## Pu-Sn compound PuSn3 (Pm-3m)
hybrid DFT (HSE06) results
remark: not the ground state
volume: 25.3 Å³ per atom
expt.: volume = 24.81 Å³/atom (diffraction)

## pyrite-type lithium superoxide, pressure: 2.5 GPa
DFT (LDA) results
volume: 8.2 Å³ per atom
expt.: LiO2 (Fm-3m) at ambient pressure: volume = 8.59 Å³/atom (diffraction)

## Fe-Co-Pd compound Fe2Co7Pd3 (Cm)
EAM (force field) results
volume: 12.3 Å³ per atom

## ZrV3O8 (Cm)
DFT (r2SCAN) results
volume: 12.2 Å³ per atom

## MgS (magnesium monosulfide) (P6_3mc), initial structure: P63mc
vdW-DF3-opt2 results
volume: 22.7 Å³ per atom
expt.: MgS (Fm-3m): volume = 17.61 Å³/atom (diffraction)

## Cs3RhF6 (cesium rhodium fluoride) (R-3)
DFT (r2SCAN) results
volume: 21.3 Å³ per atom

## Au-Zn compound AuZn5 (P4/mmm)
DFT (PBEsol) results
volume: 14.6 Å³ per atom

## Ca-Cd-Mg-Cu compound CaCdMg4Cu4 (P-1)
hybrid DFT (HSE06) results
volume: 19.7 Å³ per atom

## Cr-Al compound CrAl3 (I4/mmm)
DFT (PBEsol) results
volume: 14.1 Å³ per atom

## NbS2 (niobium(IV) sulfide) (R-3m), +1.2% (0001) biaxial strain
r2SCAN+D3(BJ) results
volume: 20.2 Å³ per atom

## SbScO3 (R3m)
OFR2 results
volume: 14.6 Å³ per atom

## Ni2SiO4 (Fd-3m), -1.5% uniaxial strain along [111]
PET-OMat-S (machine-learned potential) results
volume: 9.5 Å³ per atom
expt.: unstrained Ni2SiO4 (Fd-3m): volume = 9.30 Å³/atom (296 K, diffraction)

## SnMo3S2Se6 (P-6m2)
rev-vdW-DF2 results
volume: 20.9 Å³ per atom

## C6H2B2Cl2Se4 (P-1)
r2SCAN+D3(BJ) results
volume: 19.1 Å³ per atom

## In2NbVO8 (indium niobium vanadium oxide) (P2)
DFT (LDA) results
volume: 11.2 Å³ per atom

## wolframite indium orthotantalate, -2% (010) biaxial strain
DFT (r2SCAN) results
volume: 11.9 Å³ per atom
expt.: unstrained InTaO4 (P2/c): volume = 11.98 Å³/atom (diffraction)

## TaFeN4 (tantalum iron nitride) (P2_12_12)
HSEsol results
volume: 8.7 Å³ per atom

## Al-Ti-W compound AlTi4W5 (P4/mmm)
hybrid DFT (HSE06) results
volume: 15.7 Å³ per atom

## Y3In3Si (yttrium indium silicide) (Imm2)
PET-OMat-S (machine-learned potential) results
volume: 25.9 Å³ per atom

## CuCo2CrO4 (copper cobalt chromium oxide) (C2/m)
PET-OMat-S (machine-learned potential) results
volume: 10.5 Å³ per atom

## ordered ZrSe0.5S0.5 (P-3m1)
DFT (PBEsol) results
volume: 18.2 Å³ per atom

## Au6BBi2 (Fm-3m)
TM results
volume: 18.5 Å³ per atom

## Zr-Fe-Au compound Zr3Fe2Au (P4/mmm)
hybrid DFT (HSE06) results
volume: 17.1 Å³ per atom

## monoclinic yttrium orthoniobate
HISS results
volume: 12.1 Å³ per atom
expt.: volume = 12.22 Å³/atom (diffraction)